First-principles data

According to GGA-PBEsol, trigonal In$_{5}$AlN$_{3}$P$_{3}$ [#156] has a density of states N(E) averaged over approximately E$_{F}$ ± 0.4 eV of 0.068 states/eV per atom, a G$_{VRH}$ of 37.75 GPa, a Hill Young's modulus E$_{H}$ of 99.62 GPa, an elastic stiffness coefficient c$_{11}$ of 143.2 GPa, an elastic stiffness coefficient c$_{12}$ of 63.36 GPa and an elastic stiffness coefficient c$_{13}$ of 59.29 GPa.
At the GGA-PBEsol level, cubic MnRh$_{2}$Ti [#225] (lattice fixed to that of MnRh$_{2}$Ga) (remark: doubtful) shows a ⟨v$_{F}$⟩ of 3.723 10⁵ m/s.
At the r²SCAN level, orthorhombic Zr$_{2}$CoIr$_{3}$In$_{2}$ [#21] shows a V/N of 16.7 Å3/atom.
At the GGA-PBEsol level, monoclinic AgRhCu$_{3}$ [#10] shows a crystal density of 10.24 g/cm³, a mean distance to the closest neighbouring atom of 2.535 angstrom, an a-axis length of 4.695 angstrom, a cell length b of 2.625 angstrom, a unit-cell parameter c of 10.72 angstrom and a conventional unit-cell parameter β of 99.87 °.
According to LDA, trigonal Mg$_{2}$Zn$_{2}$S$_{3}$Se [#156] (under uniaxial strain of -1% in the [11$\bar{2}$0] direction) has a calculated minimum direct band gap of 1.795 eV.
According to GGA-PBEsol, AgCl2Cs2F4Tl [I4/mmm, No. 139] (remark: doubtful) has a mean high-frequency relative permittivity of 3.863 and a n$_{avg}$ (long-wavelength limit, mean over directions) of 1.966.
According to HSE, orthorhombic AuPdSn [#44] (remark: doubtful: it relaxed to a cell whose proportions differ from the given one's by over 8%) has a calculated E$_{gap}$ of 0.00 eV.
At the GGA-PBEsol level, monoclinic PtSi (platinum silicide) [#12] shows an electron-phonon coupling strength λ of 0.449 and an electronic mean free path at T = 300 K of 12.54 nm.
According to GGA-PBEsol, rhombohedral Cd$_{5}$ZnS$_{3}$Se$_{3}$ [#146] has a formation energy from the elements of -0.61 eV/atom.
At the LDA level, rhombohedral B$_{2}$NSb [#160] shows a density of states N(E) averaged over approximately E$_{F}$ ± 0.2 eV of 0.149 states/eV per atom.
Experiment gives PdCoO2 (R-3m) a plasma energy of 0.285 eV (along c, at room temperature, from a fit to reflectance spectra, on a single crystal). At the r2SCAN+rVV10 level, PdCoO$_{2}$ delafossite (at 7.5 gigapascals) (remark: doubtful) shows a ħω_p,c of 0.236 eV.
According to TPSS, hexagonal SiC (silicon carbide) [#194] (remark: doubtful: it includes the strain energy of another functional's geometry) has a total energy with respect to the P63mc structure of 814.1 meV atom⁻¹.
At the r²SCAN level, trigonal YbMg$_{2}$Sb$_{2}$ [#164] (remark: doubtful: the gap is so narrow that the bands may be crossed or inverted) shows a calculated E$_{gap}$ of 0.02 eV.
At the r2SCAN+D3(BJ) level, monoclinic ScSb$_{3}$Se$_{2}$Te$_{4}$ [#6] shows a formation energy from the elements of -0.56 eV/atom.
According to LAK, cubic K$_{2}$HfWO$_{6}$ [#225] has a V/N of 13.1 Å3/atom.
According to GGA-PBEsol, rhombohedral SrCaBr$_{2}$ [#166] has a Θ$_{D}$ (elastic) of 127.8 K.
According to MACE-MPA-0 (machine-learned potential), monoclinic TlLiCa$_{3}$O$_{4}$ [#8] has a formation energy from the elements of -2.33 eV/atom.
At the GAM level, cubic Sn$_{3}$InO [#221] shows a density of states N(E) averaged over approximately E$_{F}$ ± 0.2 eV of 0.397 states/eV per atom.
According to LDA, tetragonal Sc$_{2}$Rh$_{4}$CuPtB$_{2}$ [#139] has a density of states N(E) averaged over approximately E$_{F}$ ± 0.4 eV of 0.373 states/eV per atom.
At the v2-sregTM level, NbNi3 [Pmmn] (+2% uniaxial strain along [010]) shows a density of states N(E) averaged over approximately E$_{F}$ ± 0.2 eV of 0.677 states/eV per atom.
According to MACE-MPA-0 (machine-learned potential), orthorhombic MnCu$_{5}$ [#65] (remark: without LO-TO splitting) has a highest phonon wavenumber at q = 0 (without LO–TO splitting) of 224 1/cm.
At the HSE06+D3(BJ) level, HfSn2S4Se2 [Cm] shows a calculated E$_{gap}$ of 1.11 eV.
At the HSE06+BSE level, tetragonal LiN$_{3}$ (lithium azide) [#140] shows an E$_{b}$ (lowest direct exciton) of 1.560 eV and a 589 nm refractive index with excitonic contributions included of 1.976.
At the r²SCAN level, rhombohedral Sn$_{7}$Se$_{5}$Te$_{2}$ [#166] (shear strain of +2.25% between the [11$\bar{2}$0] and [0001] directions) shows a mean distance to the closest neighbouring atom of 3.015 angstrom, a min. Sn–1NN distance of 2.978 angstrom and a distance from tin to the furthest atom in its first coordination sphere of 3.176 angstrom.